{"compound": "orthorhombic ordered MgS₀.₂₅Te₀.₇₅", "space_group": "Pmm2, #25", "method": "MS0", "mean atomic volume [Å³/atom]": 30.7}
{"compound": "orthorhombic Cd2 Mg1 Te4 Zn1", "space_group": "Amm2, #38", "method": "DFT (PBEsol)", "remark": "without LO-TO splitting", "highest optical phonon frequency at Γ [cm^-1]": 257}
{"compound": "orthorhombic Cl1 F1 I2 O4 Tl4", "space_group": "Fmm2, #42", "method": "rVV10", "density of states N(E) averaged over approximately EF ± 0.4 eV [states/eV per atom]": 0.188, "Hill-averaged shear modulus GH [GPa]": 12.26, "E_VRH [GPa]": 32.40, "highest phonon frequency at q = 0 for the cell used in the calculation [cm^-1]": 511.2, "E_mix (ref. Tl₂O₂ClI and Tl₂O₂FI, both Pmm2) [meV atom⁻¹]": 9.984, "Poisson's ratio (Voigt–Reuss–Hill average)": 0.321}
{"compound": "rhombohedral ordered Cu₃Se₀.₅S₁.₅", "space_group": "R3, #146", "method": "MACE-MPA-0 (machine-learned potential)", "mean atomic volume [Å³/atom]": 16.1}
{"compound": "NaCl-type CaSe", "system": "+1.5% [111] uniaxial strain", "method": "optB88-vdW", "calculated Eg (direct) [eV]": 3.178, "lab value": "unstrained CaSe (NaCl structure, Fm-3m): smallest direct gap 4.9 eV (2 K, at X)"}
{"compound": "Sc3InGa2N6", "space_group": "P3m1", "method": "DFT (r2SCAN)", "calculated Eg (direct) [eV]": 1.451}
{"compound": "YTeBr", "space_group": "Pmmn", "method": "HSE06+D3", "calculated Eg [eV]": 2.06}
{"compound": "zinc-blende HgSe", "system": "(111) in-plane biaxial strain of -2%", "method": "PET-OMat-S (machine-learned potential)", "mean atomic volume [Å³/atom]": 30.1, "lab value": "unstrained HgSe (F-43m): volume 27.98 Å³/atom (diffraction)"}
{"compound": "BeZn3S2Se2", "space_group": "Amm2", "method": "PBEsol+D3(BJ)", "remark": "doubtful: it includes the strain energy of another functional's geometry", "E_f [eV per atom]": -0.76}
{"compound": "Cd5OSe4", "space_group": "I-4m2", "system": "on the lattice of Cd5OS4", "method": "hybrid DFT (HSE06)", "calculated Eg (direct) [eV]": 1.374}
{"compound": "Sc3VO4Br4", "space_group": "Fmm2", "method": "DD-RSH-CAM", "magnetic moment [μB per atom]": 0.17}
{"compound": "TiZn2Al", "space_group": "P4/mmm", "method": "HISS+SOC", "calculated Eg [eV]": 0.00}
{"compound": "BiAlPAs", "space_group": "P-4m2", "method": "DFT (PBEsol)", "calculated Eg [eV]": 0.00}
{"compound": "quaternary Heusler MnCoNiSn", "space_group": "F4̄3m, #216", "system": "(001) in-plane biaxial strain of -0.5%", "method": "MACE-MPA-0 (machine-learned potential)", "remark": "without LO-TO splitting", "highest optical phonon frequency at Γ [cm^-1]": 206}
{"compound": "tetragonal Cs1 Na2 Rb1 Se2", "space_group": "P4mm, #99", "method": "OFR2", "conduction-band effective mass [mₑ]": 0.26}
{"compound": "monoclinic Pt2 S2 Se3 Te3 Zr2", "space_group": "Cm, #8", "method": "HSE06+D3(BJ)", "calculated Eg [eV]": 0.00}